Computed values

Within DFT (PBEsol), ordered MgSn0.25Si0.75N2 [#156] (remark: doubtful) is found to have a mean electronic relative permittivity of 5.341 and a long-wavelength refractive index (mean over directions) of 2.311.
A neutral Ga vacancy in SrGa2 [P6/mmm] (24-atom cell, Ga-rich) was studied in r2SCAN meta-GGA (remark: doubtful), where its defect formation energy equals 1.7 eV.
Within DFT-LDA, the (11-20) surface of Ag3Ge [P-6m2] (5.7 Å film) is found to have a surface energy of 1.0 J/m².
The (110) surface plane of TaIrSi2 [#31] (10.0 Å film) was studied in revPBE, where its work function equals 4.5 eV.
Within DFT (PBEsol), the (100) surface plane of RuNi7Si4 [#12] (10.1 Å film) is found to have a mean distance to the nearest neighbour of 2.289 Å, a distance between the film's outermost nuclei of 9.725 Å and a shortest distance between two atoms of 2.234 Å.
Within DFT (PBEsol), substitutional In on the Si site (In(Si)) (site 5 of 5) in PbGeSi14 [#111] (1 in 28) (remark: doubtful) is found to have a net spin moment of the cell of 0.003 μB and a largest spin moment on one atom of 0.000 μB.
NbWMo2S8 [#6] was studied in r2SCAN meta-GGA (remark: doubtful: it includes the strain energy of another functional's geometry), where its energy of formation equals -1.0 eV per atom.
NiMn [#123] was studied in DFT (PBEsol), where its largest spin moment on one atom equals 2.632 μB.
In4Ga2As3P3 [#1] was studied in MACE-MPA-0 (machine-learned potential), where its longitudinal speed of sound in a polycrystal equals 4.510 km/s, its transverse speed of sound in a polycrystal equals 2.384 km/s and its elastic Debye temperature equals 267.7 K.
A 2D sheet of MnNi2Cl6 [#12] (2 layers) was studied in rev-vdW-DF2, where its electron affinity equals 5.8 eV.
A neutral Cs vacancy (V(Cs)) in Cs2NaAlCl6 [#225] (30-atom cell) was studied in DFT (PBEsol) (remark: doubtful: the moment doesn't fit the electron count, so bands are partly filled on this k-mesh), where its net spin moment of the cell equals 0.634 μB and its largest spin moment on one atom equals 0.073 μB.
The (100) surface of TiGeO4 [Cmmm] (9.6 Å film) was studied in DFT (PBEsol), where its ionization potential equals 7.5 eV.
A neutral C vacancy (next to 3 Hf and 3 Zr) in Hf2Zr2C3N [R-3m] (32-atom cell) was studied in MS2, where its density of states within about 0.4 eV of the Fermi level equals 0.206 states/eV per atom.
The (001) surface plane of beta-iron monoboride [#62] (7.9 Å film) was studied in revPBE, where its net moment equals 0.9 μB per atom.
Within DFT (PBE), Ga7Te10 [R32] is found to have a lattice constant a of 14.73 Å and a lattice constant c of 18.17 Å. In experiments on Ga7Te10 (R32), a = 14.323, c = 17.855 Å (diffraction).
A neutral Se vacancy (V(Se)) (site 3 of 7) in ordered MoSe1.75Te0.25 [#156] (36-atom cell, from the pure elements) was studied in PBE+D3(BJ), where its defect formation energy equals 3.2 eV.